DFT results

[GW (G0W0@PBE)] zinc-blende AlP, ε = -4.5% along [110], all other strain components zero: calculated energy gap = 1.93 eV [measured: unstrained AlP (zinc blende, F-43m): band gap 2.43 eV (298 K)]
[SCAN] rutile SnO2 (space group P42/mnm, no. 136): calculated energy gap = 1.66 eV [measured: band gap 3.6 eV (300 K, optical)]
[HSE06] ScSbSeTe2, atomically thin sheet: calculated energy gap = 1.46 eV
[HSE06] KCuH2O2 (space group C2, no. 5): calculated energy gap = 4.10 eV
[HSE06] Zr2Ge2SeO (space group P4mm), on the lattice of Zr2Ge2SO: calculated energy gap = 0.00 eV
[r2SCAN+D3(BJ)-ATM] ScIn2AlN4 (space group Pmm2): calculated energy gap = 1.56 eV
[r2SCAN] Sn3N4 (space group P31c, no. 159): calculated energy gap = 0.69 eV [measured: Sn3N4 (γ, spinel, Fd-3m): band gap 1.55 eV]
[PBE] Ba2Zr2Pd3O8 (space group I4/mmm, no. 139): calculated energy gap = 0.00 eV